Calculated properties

- CoCrTa$_{2}$ (space group #225), on the lattice of Ta2CrRu: DFT (r2SCAN) wavenumber of the lowest-lying optical phonon at the Brillouin zone centre (negative if imaginary) 148.3 cm⁻¹
- Zr$_{2}$Hf$_{2}$O (space group #164): mBEEF ΔE$_{f}$ -1.0 eV/atom
- GaNaFr$_{2}$F$_{6}$ (space group #225): LDA+SOC ΔE$_{f}$ -3.0 eV/atom
- InBAl$_{2}$Sb$_{4}$ (space group #82): HISS volume per atom 27 Å³ per atom
- sodium metaborate (NaBO$_{2}$) (space group #36): DFT (r2SCAN) volume per atom 13 Å³ per atom [lab value: NaBO2 (R-3c): volume = 11.08 Å³/atom (diffraction)]
- Ag$_{4}$KCs$_{3}$O$_{4}$ (space group #1): SevenNet-l3i5 (machine-learned potential) bulk modulus B$_{0}$ 21 GPa
- SnGe$_{2}$Si$_{5}$ (space group #111), -1% uniaxial strain along [001]: r2SCAN0 calculated minimum vertical band gap 1.322 eV
- InScN$_{2}$ (space group #31): DFT-PBEsol ε(0) 12